compound; space group; system; theory; remark; result; experiment
AuScO2; R-3m; on the lattice of AgScO2; DFT-PBEsol; -; "hole effective mass (harmonic mean over directions) 0.352 m_0; G_VRH 46.37 GPa; Young's modulus E in the Hill approximation 126.0 GPa; elastic modulus C11 211.0 GPa; elastic modulus C12 77.87 GPa"; -
C10H6I6N2O2; P-1; -; HSE06+D3(BJ); -; computed Eg 2.36 eV; -
ordered MoTaS2.5Te1.5; P3m1; -; DFT-PBEsol; doubtful; net magnetization 0.00 μB per atom; -
C40H24S2; P-1; at 1 GPa; MN12-SX; -; computed direct gap Eg,dir 1.119 eV; C40H24S2 (P-1): optical gap = 1.81 eV (film, UV-vis absorption onset)
Co2Ag2CuIr; C2/m; -; DFT-HSE06; -; "D(E) averaged from about 0.4 eV below to about 0.4 eV above EF 0.298 states/eV per atom; spin polarization near EF -21.74 %; highest spin magnetic moment among all atomic sites 2.308 Bohr magnetons"; -
CO2; Pa-3; at 3 GPa; rVV10; -; conduction-band effective mass 0.74 m_0; -
Hf2NbTl; Cmcm; -; HISS; -; mean atomic volume 20.9 Å³ per atom; -
CrBiO3; Pm-3m; -; N12; -; net magnetization 0.00 μB per atom; CrBiO3 (C2/c): saturation moment per atom = 0.01 μB (in a saturating field, approximate weak net moment of antiferromagnet, below 120 K)
MnNi10; C2/m; +2.4% uniaxial strain along [010]; DFT-PBEsol; -; "length of lattice vector a 12.45 angstrom; unit-cell edge length b 3.563 angstrom; cell parameter along the c axis 5.455 angstrom; density 9.133 g/cm³; average nearest-neighbour interatomic distance 2.427 angstrom; shortest Mn nearest-neighbour distance 2.442 angstrom"; -
CH2ClI; Pna21; +1% biaxial strain in the (001) plane, other dimensions held; DFT (LDA); -; hole effective mass (harmonic mean over directions) 3.029 m_0; -
Pd5Au; Cmmm; -; EAM (force field); -; bulk modulus 185 GPa; -
GeCoSi; Pnma; -; DFT (LDA); doubtful: it includes the strain energy of another functional's geometry; enthalpy of formation -0.21 eV atom⁻¹; -
CaTl2Bi2; P63/mmc; -; DFT-r2SCAN; -; "density 7.879 g/cm³; average nearest-neighbour interatomic distance 3.069 angstrom; length of lattice vector a 4.742 angstrom; cell parameter along the c axis 18.76 angstrom; mean distance between the thallium site and the 4 closest atoms 3.036 angstrom"; -
Fe7Sn; I4/mmm; -2% uniaxial strain along [001]; PET-OMat-S (machine-learned potential); -; mean atomic volume 12.6 Å³ per atom; -
ordered Pd2Al1.5Ga1.5; P2/c; -; PET-OMAD-S (machine-learned potential); -; mean atomic volume 15.9 Å³ per atom; -
CdIn2SiO6; R3; R3 order with 62% unlike pairs; SevenNet-0 (machine-learned potential); -; bulk modulus 157 GPa; -